{"formula": "Cl4SeTeZn4", "sg": "C2/m", "xc": "LDA", "remark": "doubtful: it includes the strain energy of another functional's geometry", "formation enthalpy [eV atom⁻¹]": -0.80}
{"formula": "LiNSeTh", "sg": "R-3m", "xc": "PET-MAD-S 1.6 (machine-learned potential)", "volume per atom [A^3/atom]": 19.0}
{"formula": "Ag5Li", "sg": "Pmmm", "xc": "PBEsol", "remark": "without LO-TO splitting", "highest phonon wavenumber at q = 0 (without LO–TO splitting) [cm^-1]": 322}
{"formula": "CuKS", "sg": "Pnma", "xc": "PBEsol", "m_e* [mₑ]": 0.50}
{"formula": "TiSi2-type Al2Ru", "xc": "HSE06", "calculated E_g [eV]": 0.59, "measured": "band gap 0.3 eV (polycrystal, 95% dense, Arrhenius fit of resistivity above 500 K)"}
{"formula": "SeSiY2", "sg": "P4/mmm", "xc": "LDA", "lowest zone-center optical phonon frequency (negative if imaginary) [cm^-1]": 101.3}
{"formula": "Bi2Br2STe", "sg": "P3m1", "xc": "LDA", "calculated E_g [eV]": 0.99}
{"formula": "AlCuY2", "sg": "Fm-3m", "xc": "LAK", "calculated E_g [eV]": 0.00}
{"formula": "N2TaTi", "sg": "Cmc21", "case": "lattice parameters set to TaWN2 values", "xc": "HSEsol", "calculated E_g [eV]": 0.00}
{"formula": "Br3CaIK2", "sg": "Cm", "xc": "evGW@r2SCAN", "calculated E_g [eV]": 6.66}
{"formula": "IrN2", "sg": "P21/c", "case": "+2.4% uniaxial strain along [010]", "xc": "rev-vdW-DF2", "calculated direct band gap [eV]": 1.097}
{"formula": "beta-molybdenum monoboride", "sg": "Cmcm", "case": "(010) in-plane biaxial strain of +1%", "xc": "PBEsol", "volume per atom [A^3/atom]": 10.3, "measured": "unstrained MoB (I41/amd): volume 10.23 Å³/atom (diffraction)"}
{"formula": "CoO8Rh3", "sg": "R-3m", "xc": "r2SCAN+rVV10", "net magnetic moment μ [μB per atom]": 0.17}
{"formula": "tungstic oxide", "sg": "P-421m", "case": "(100) in-plane biaxial strain of -1.5%", "xc": "HSE06", "volume per atom [A^3/atom]": 13.8, "measured": "unstrained WO3 (P21/c): volume 13.22 Å³/atom (diffraction)"}
{"formula": "PtMn", "sg": "P4/mmm", "case": "+0.8% uniaxial strain along [001]", "xc": "r2SCAN+rVV10", "net magnetic moment μ [μB per atom]": 0.00}
{"formula": "OPbS", "sg": "P21212", "xc": "LAK", "remark": "doubtful: it includes the strain energy of another functional's geometry", "mixing enthalpy with respect to Pbcn PbO2 and Pbcn PbS2 [meV/atom]": 67.82}
{"formula": "rock-salt aluminium nitride", "case": "(001) in-plane biaxial strain of -2.4%", "xc": "PET-OMat-S (machine-learned potential)", "volume per atom [A^3/atom]": 8.2, "measured": "unstrained AlN (P63mc): volume 10.43 Å³/atom (diffraction)"}
{"formula": "BiSc3Se4Te2", "sg": "Cm", "xc": "LDA", "m_e* [mₑ]": 0.53}
{"formula": "AuGaHf", "sg": "F-43m", "xc": "r²SCAN", "directionally averaged hole effective mass (harmonic mean) [mₑ]": 0.681}
{"formula": "Mn2OSe", "sg": "I-42d", "xc": "LDA", "remark": "not the ground state; doubtful: it includes the strain energy of another functional's geometry", "formation enthalpy [eV atom⁻¹]": -0.41}
{"formula": "BaCu2O2", "sg": "I41/amd", "case": "shear strain of +6.75% between the [001] and [100] directions", "xc": "PBEsol", "remark": "without LO-TO splitting", "highest phonon wavenumber at q = 0 (without LO–TO splitting) [cm^-1]": 612}
{"formula": "Hf3ZrSn2", "sg": "P-4m2", "xc": "PET-OMAD-S (machine-learned potential)", "volume per atom [A^3/atom]": 22.0}
{"formula": "InRh2Zn", "sg": "P4/mmm", "xc": "BEEF-vdW", "formation enthalpy [eV atom⁻¹]": -0.43}
{"formula": "galena (lead sulphide)", "case": "uniaxial ε_[110] = +3%, ε_⊥ = 0", "xc": "r2SCAN+rVV10", "remark": "without LO-TO splitting", "highest phonon wavenumber at q = 0 (without LO–TO splitting) [cm^-1]": 55, "measured": "unstrained PbS (Fm-3m): highest zone-centre phonon 65 cm⁻¹ (at 300 K)"}
{"formula": "AuTa", "sg": "Pm-3m", "case": "(1+1) SL", "xc": "rMS-RPBEl", "volume per atom [A^3/atom]": 17.5}
{"formula": "Al3CuTi", "sg": "I4mm", "xc": "HSE06", "formation enthalpy [eV atom⁻¹]": -0.22}
{"formula": "ferroelectric LiTaO3", "sg": "R3c", "case": "at 5 GPa", "xc": "HSE06", "calculated E_g [eV]": 5.56, "measured": "LiTaO3 (R3c) at ambient pressure: band gap 4.7 eV"}
{"formula": "AlFO4Sr3", "sg": "I4/mcm", "xc": "r²SCAN", "lowest zone-center optical phonon frequency (negative if imaginary) [cm^-1]": 74.57, "orientationally averaged electronic relative permittivity ε_r,∞": 3.193, "isotropically averaged refractive index n(λ → ∞)": 1.787, "signed birefringence (n_ε − n_ω)": -0.007}
{"formula": "Rh2TaW3", "sg": "Fmm2", "xc": "HSE06", "volume per atom [A^3/atom]": 15.9}
{"formula": "GePbSi", "sg": "C2/m", "xc": "r²SCAN", "density [g cm⁻³]": 6.302, "nearest-neighbor distance averaged over all atoms [angstrom]": 2.502, "a-axis lattice constant [angstrom]": 14.01, "b-axis length [angstrom]": 4.198, "cell length c [angstrom]": 6.091, "lattice parameter β (conventional cell) [deg]": 115.0}
{"formula": "Na2LiMoF6", "sg": "Fm-3m", "xc": "PET-OMat-S (machine-learned potential)", "lowest zone-center optical phonon frequency (negative if imaginary) [cm^-1]": -129.6}
{"formula": "eta-N2Ti3", "xc": "r2SCAN+rVV10", "mean density of states in a window of roughly ±0.2 eV centred on E_F [states/eV per atom]": 0.403}